First-principles data

tetragonal Ga2Zr3 (P4/mbm) was studied in DFT (PBEsol), where its lattice constant a equals 7.266 Å, its lattice constant c equals 3.667 Å, its density equals 7.087 g/cm³, its mean distance to the nearest neighbour equals 2.689 Å, its shortest distance from Zr to its first shell of neighbours equals 2.757 Å and its longest distance from Zr to its first shell of neighbours equals 3.245 Å. Experiment gives it a = 7.349, c = 3.692 Å (diffraction).
Mg2CdZn3O6 (Pmmm) (-0.8% biaxial strain in the (001) plane) was studied in r2SCAN meta-GGA, where its lattice constant a equals 3.030 Å, its lattice constant b equals 4.351 Å, its lattice constant c equals 9.266 Å, its density equals 6.160 g/cm³, its mean distance to the nearest neighbour equals 2.110 Å and its shortest distance from O to its first shell of neighbours equals 2.075 Å.
Within DFT (PBE), rhombohedral NbTaLi2O6 (R3) (external pressure of 2.5 GPa) is found to have a lattice constant a of 5.216 Å, a lattice constant c of 14.21 Å, a density of 5.707 g/cm³, a mean distance to the nearest neighbour of 1.948 Å, a shortest distance from Nb to its first shell of neighbours of 1.897 Å and a longest distance from Nb to its first shell of neighbours of 2.131 Å.
Within DFT (PBE), hexagonal molybdenum mononitride (P63/mmc) is found to have a lattice constant a of 2.860 Å, a lattice constant c of 11.41 Å, a density of 9.035 g/cm³, a mean distance to the nearest neighbour of 2.166 Å, a shortest distance from N to its first shell of neighbours of 2.150 Å and a longest distance from N to its first shell of neighbours of 2.215 Å. Measurements on MoN (hexagonal) find a density of 9.2 g/cm³ (298 K).
FeCo9 (P-6m2) (at 4.5 GPa) was studied in DFT (PBE), where its lattice constant a equals 2.472 Å, its lattice constant c equals 20.15 Å, its density equals 9.129 g/cm³, its mean distance to the nearest neighbour equals 2.455 Å, its shortest distance from Co to its first shell of neighbours equals 2.450 Å and its longest distance from Co to its first shell of neighbours equals 2.526 Å.
Within DFT (PBEsol), orthorhombic Zn6CdO7 (Imm2) (+1.6% biaxial strain parallel to (010)) is found to have a lattice constant a of 3.313 Å, a lattice constant b of 22.67 Å, a lattice constant c of 4.686 Å, a density of 5.818 g/cm³, a mean distance to the nearest neighbour of 1.995 Å and a shortest distance from O to its first shell of neighbours of 1.968 Å.
Within r2SCAN meta-GGA, orthorhombic SnHf2GeO8 (Immm) (-0.5% biaxial strain parallel to (100)) is found to have a lattice constant a of 6.271 Å, a lattice constant b of 6.625 Å, a lattice constant c of 6.676 Å, a density of 8.098 g/cm³, a mean distance to the nearest neighbour of 1.964 Å and a shortest distance from Hf to its first shell of neighbours of 2.048 Å.
Within DFT (PBE), tetragonal zirconium dioxide (P42/nmc) (-1% biaxial strain parallel to (001)) is found to have a lattice constant a of 3.587 Å, a lattice constant c of 5.304 Å, a density of 5.998 g/cm³, a mean distance to the nearest neighbour of 2.070 Å, a shortest distance from Zr to its first shell of neighbours of 2.070 Å and a longest distance from Zr to its first shell of neighbours of 2.070 Å. In experiments on unstrained ZrO2 (P42/nmc), a = 3.599, c = 5.159 Å (powder X-ray diffraction). In experiments on unstrained ZrO2 (tetragonal, P42/nmc), the density is 6.1 g/cm³ (theoretical density).
monoclinic ordered Ge0.25Si0.75O2 (C2/m) (-2.4% biaxial strain parallel to (001)) was studied in DFT (PBEsol), where its lattice constant a equals 8.289 Å, its lattice constant b equals 5.336 Å, its lattice constant c equals 4.360 Å, its density equals 4.906 g/cm³, its mean distance to the nearest neighbour equals 1.755 Å and its shortest distance from O to its first shell of neighbours equals 1.741 Å.
Within r2SCAN meta-GGA, monoclinic Cd6Se5Te (Cm) (+1.5% biaxial strain parallel to (010)) is found to have a lattice constant a of 23.14 Å, a lattice constant b of 4.325 Å, a lattice constant c of 7.279 Å, a density of 5.458 g/cm³, a mean distance to the nearest neighbour of 2.684 Å and a shortest distance from Cd to its first shell of neighbours of 2.659 Å.
tetragonal TiSnSr2O6 (P4/mmm) (external pressure of 3 GPa) was studied in DFT (PBEsol), where its lattice constant a equals 5.588 Å, its lattice constant c equals 3.966 Å, its density equals 5.870 g/cm³ and its mean distance to the nearest neighbour equals 2.118 Å.
Within r2SCAN meta-GGA, Ti7CN6 (R-3m) (-3.6% uniaxial strain along [1-100]) is found to have a lattice constant a of 2.928 Å, a lattice constant c of 51.97 Å, a density of 5.449 g/cm³, a mean distance to the nearest neighbour of 2.082 Å, a shortest distance from C to its first shell of neighbours of 2.087 Å and a longest distance from C to its first shell of neighbours of 2.118 Å.
Within r2SCAN meta-GGA, Cs2TaNbO6 (Pmm2) (-2.4% biaxial strain in the (001) plane) is found to have a lattice constant a of 3.740 Å, a lattice constant b of 7.483 Å, a lattice constant c of 6.367 Å, a density of 5.924 g/cm³, a mean distance to the nearest neighbour of 2.107 Å and a shortest distance from Nb to its first shell of neighbours of 1.789 Å.
Within PBE+D3(BJ), a sheet of Pt2SSe3 is found to have a lattice constant a of 3.685 Å, a lattice constant b of 6.379 Å, a mean distance to the nearest neighbour of 2.460 Å and a height between the outermost atoms of 7.590 Å.
Rb3ScV2O8 (P-3m1) was studied in PBE+U, where its lattice constant a equals 5.927 Å and its lattice constant c equals 7.950 Å.
Within DFT (PBEsol), trigonal SnSi4C3Ge2 (P3m1) (external pressure of 10 GPa) is found to have a lattice constant a of 3.363 Å, a lattice constant c of 14.45 Å, a density of 4.840 g/cm³, a mean distance to the nearest neighbour of 1.973 Å, a shortest distance from Si to its first shell of neighbours of 1.829 Å and a longest distance from Si to its first shell of neighbours of 2.006 Å.
Within r2SCAN+D3(BJ), moschelite (HgI) (I4/mmm) (at 3 GPa) is found to have a lattice constant a of 4.651 Å, a lattice constant c of 11.70 Å, a density of 8.593 g/cm³, a mean distance to the nearest neighbour of 2.702 Å, a shortest distance from Hg to its first shell of neighbours of 2.613 Å and a longest distance from Hg to its first shell of neighbours of 2.792 Å. As measured, HgI (D3_1 type, I4/mmm) at ambient pressure has a = 4.933, c = 11.633 Å. As measured, HgI (tetragonal, I4/mmm) at ambient pressure has a density of 7.7 g/cm³ (298 K).
monoclinic Mo3WS6Se2 (Pm) was studied in r2SCAN+D3(BJ), where its lattice constant a equals 5.541 Å, its lattice constant b equals 3.203 Å, its lattice constant c equals 12.54 Å, its density equals 6.133 g/cm³, its mean distance to the nearest neighbour equals 2.419 Å and its β of the conventional cell equals 90.02 °.
Within DFT (PBEsol), PdAuSn4Sb4 (C222) is found to have a lattice constant a of 6.433 Å, a lattice constant b of 11.79 Å, a lattice constant c of 6.518 Å, a density of 8.502 g/cm³ and a mean distance to the nearest neighbour of 2.819 Å.
Within DFT (PBE), orthorhombic Ti4Zr5HfSi6 (Amm2) (+3% biaxial strain parallel to (001)) is found to have a lattice constant a of 5.481 Å, a lattice constant b of 13.88 Å, a lattice constant c of 7.680 Å, a density of 5.653 g/cm³, a mean distance to the nearest neighbour of 2.712 Å and a shortest distance from Si to its first shell of neighbours of 2.695 Å.
orthorhombic GaIn2As3 (Imm2) was studied in DFT (PBE), where its lattice constant a equals 4.266 Å, its lattice constant b equals 12.81 Å, its lattice constant c equals 6.047 Å, its density equals 5.268 g/cm³, its mean distance to the nearest neighbour equals 2.555 Å and its shortest distance from In to its first shell of neighbours equals 2.661 Å.
trigonal NbMnP2 (P-3m1) (external pressure of 1.5 GPa) was studied in DFT (PBE), where its lattice constant a equals 3.304 Å, its lattice constant c equals 6.065 Å, its density equals 6.077 g/cm³, its mean distance to the nearest neighbour equals 2.390 Å, its shortest distance from Mn to its first shell of neighbours equals 2.341 Å and its longest distance from Mn to its first shell of neighbours equals 2.341 Å.
monoclinic Al2GaInO6 (Cm) (+1% biaxial strain parallel to (001)) was studied in DFT (PBE), where its lattice constant a equals 12.62 Å, its lattice constant b equals 3.115 Å, its lattice constant c equals 5.931 Å, its density equals 4.910 g/cm³, its mean distance to the nearest neighbour equals 1.875 Å and its shortest distance from Ga to its first shell of neighbours equals 1.936 Å.
Within DFT (PBEsol), hexagonal PbTaSe2 (P-6m2) (under uniaxial strain of -2% in the [11-20] direction) is found to have a lattice constant a of 3.420 Å, a lattice constant c of 9.364 Å, a density of 9.692 g/cm³, a mean distance to the nearest neighbour of 2.680 Å, a shortest distance from Pb to its first shell of neighbours of 3.017 Å and a longest distance from Pb to its first shell of neighbours of 3.017 Å. In the lab, unstrained PbTaSe2 (P-6m2) shows a = 3.447, c = 9.353 Å (295 K, powder X-ray diffraction).